Computed values

DFT (LDA) predicts that A15 V$_3$Ge (ε$_{biax}$ = -4.5% in the (001) plane) has a density of states within about 0.2 eV of the Fermi level of 0.921 states/eV per atom, an energy relative to the unstrained cell of 51.47 meV/atom and a mean in-plane stress, positive in tension of -18.13 GPa. DFT (LDA) gives cubic Li$_3$SbO$_4$ (lithium orthoantimonate) in No. 215 a lowest optical phonon at the zone centre (negative if imaginary) of -176.8 cm⁻¹. DFT-PBEsol predicts that trigonal ScAlN$_2$ in No. 164 has a density of 4.253 g/cm³, a mean distance to the nearest neighbour of 2.126 Å, a lattice constant a of 3.021 Å, a lattice constant c of 14.81 Å and a mean distance from the Al site to its 6 nearest neighbours of 2.088 Å. GFN1-xTB (tight binding) gives graphite (carbon) in No. 194 a volume of 8.6 Å³/atom. As measured, it has a volume of 8.82 Å³/atom (diffraction). DFT-PBE predicts that monoclinic zirconium oxide has a density of 5.668 g/cm³, a mean distance to the nearest neighbour of 2.095 Å, a lattice constant a of 5.192 Å, a lattice constant b of 5.244 Å, a lattice constant c of 5.380 Å and a β of the conventional cell of 99.66 °. When it is measured, the density is 5.68 g/cm³ (α, monoclinic, 293 K) and a = 5.147, b = 5.204, c = 5.313 Å (X-ray powder diffraction, on the paper's own axes). DFT-r2SCAN gives monoclinic Ag$_4$Cr$_3$AlO$_8$ in No. 12 a net magnetic moment of 0.19 μB/atom. PBE+U gives Li8Cu3Co2O10 in Cm a net magnetic moment of 0.04 μB/atom. PBE+D3 gives MgZnSi2N4 in P21 (+1.6% uniaxial strain along [100], other dimensions held) (remark: doubtful) a hole mass (harmonic mean over directions) of 1.249 m_e. DFT-r2SCAN predicts that rhombohedral In$_2$Al$_3$P$_4$As in No. 160 (in the Ga$_2$Al$_3$P$_4$As lattice) has a lowest optical phonon at the zone centre (negative if imaginary) of 39.14 cm⁻¹, a mean electronic relative permittivity of 8.078, a long-wavelength refractive index (mean over directions) of 2.842 and a birefringence (extraordinary less ordinary index) of 0.040. DFT-PBE gives Y2ScInN4 in C2/m a transverse speed of sound in a polycrystal of 4.063 km/s and an elastic Debye temperature of 563.8 K. DFT-r2SCAN predicts that TiMn2 in P63/mmc (remark: doubtful) has a volume of 15.4 Å³/atom. Measurements on it find a volume of 13.27 Å³/atom (diffraction). DFT (LDA) gives monoclinic Ir$_2$Al$_9$ in No. 14 (-2.4% strain applied along the [001] axis) a density of states within about 0.4 eV of the Fermi level of 0.218 states/eV per atom. DFT-PBE gives cubic titanium(IV) sulfide in No. 227 (under 4 GPa) a lowest optical phonon at the zone centre (negative if imaginary) of 76.61 cm⁻¹. DFT-PBEsol gives tetragonal WSiC$_2$ in No. 122 (ε$_{biax}$ = +1% in the (001) plane) a volume of 11.7 Å³/atom. DFT-HSE06 predicts that SiO2 in C2/c (-4.5% uniaxial strain along [010], other dimensions held) has a calculated band gap of 7.56 eV. In experiments on unstrained SiO2 (phase not stated), the band gap is 9.0 eV (indirect). DFT-PBEsol gives RbAlO2 in Fd-3m (on the lattice of KAlO2) (remark: doubtful) a hole mass (harmonic mean over directions) of 1.701 m_e. SevenNet-l3i5 (machine-learned potential) predicts that cubic AuInAl in No. 216 (remark: without LO-TO splitting) has a highest zone-center phonon frequency of 148 cm-1. DFT (LDA) predicts that a 2D sheet of CdTeMoO$_6$ (+1% in-plane biaxial strain) has an electron affinity of 4.92 eV. DFT-PBEsol predicts that TiTaNb2Co4 in Amm2 (+0.8% uniaxial strain along [001]) has a density of states within about 0.2 eV of the Fermi level of 0.931 states/eV per atom, an energy relative to the unstrained cell of 0.406 meV/atom and a uniaxial stress, positive in tension of 1.274 GPa. SevenNet-0 (machine-learned potential) gives hexagonal Sc$_2$BiAlO$_6$ in No. 187 a volume of 13.2 Å³/atom. DFT-r2SCAN predicts that RbZn4As3 in P4/mmm (remark: doubtful: the k-mesh, or the interpolation on it, may be too coarse) has a lowest optical phonon at the zone centre (negative if imaginary) of -40.69 cm⁻¹. DFT-PBE predicts that trigonal InNbC$_2$ in No. 156 (P3m1 site ordering, fraction of unlike pairs = 12%) (remark: doubtful: it includes the strain energy of another functional's geometry) has an energy relative to the P63mc order of 71.18 meV/atom. DFT-PBEsol predicts that HfZr2Ni3Al3 in Amm2 (+2.25% biaxial strain in the (001) plane, other dimensions held) has a density of states within about 0.2 eV of the Fermi level of 0.503 states/eV per atom, an energy relative to the unstrained cell of 15.88 meV/atom and a mean in-plane stress, positive in tension of 6.946 GPa. DFT-PBE gives Ca2PtZn in Amm2 (-1.6% uniaxial strain along [010]) a lattice constant a of 4.367 Å, a lattice constant b of 4.160 Å, a lattice constant c of 10.88 Å, a density of 5.724 g/cm³, a mean distance to the nearest neighbour of 2.823 Å and a shortest distance from Zn to its first shell of neighbours of 2.587 Å. PW91 gives Fe2Co2Pd3Ni in P2/m (+1.6% biaxial strain in the (001) plane, other dimensions held) a density of states within about 0.2 eV of the Fermi level of 0.934 states/eV per atom, a spin polarisation near the Fermi level of -69.97 %, a largest spin moment on one atom of 3.099 μB, an energy relative to the unstrained cell of 8.949 meV/atom and a mean in-plane stress, positive in tension of 6.532 GPa. DFT-r2SCAN predicts that cubic Ti$_2$Ni in No. 227 (remark: doubtful: the average over energy may be far from the value at the Fermi level itself, and can even change the other way) has a density of states within about 0.4 eV of the Fermi level of 1.223 states/eV per atom. DFT-PBEsol predicts that orthorhombic Sr$_3$Ca$_3$Au$_2$Hg$_2$ in No. 38 (remark: doubtful) has a density of states within about 0.2 eV of the Fermi level of 0.560 states/eV per atom. MACE-MPA-0 (machine-learned potential) gives TiNiSi4 in Amm2 a formation energy of -0.26 eV/atom. MACE-MPA-0 (machine-learned potential) gives monoclinic TiRu$_3$O$_8$ in No. 12 (uniaxial strain ∥ [001]: -3%, transverse dimensions constant) an energy relative to the unstrained cell of 7.774 meV/atom and a uniaxial stress, positive in tension of -7.492 GPa. DFT-PBEsol predicts that orthorhombic TiVGe$_2$ in No. 47 (under 1.5 GPa) has a volume of 14.6 Å³/atom. PET-MAD-S 1.6 (machine-learned potential) gives tetragonal HfS$_2$ (hafnium disulphide) in No. 137 a volume of 20.6 Å³/atom. DFT-PBEsol predicts that cubic TiAg in No. 221 (in the MgAg lattice) has a bulk modulus of 100 GPa.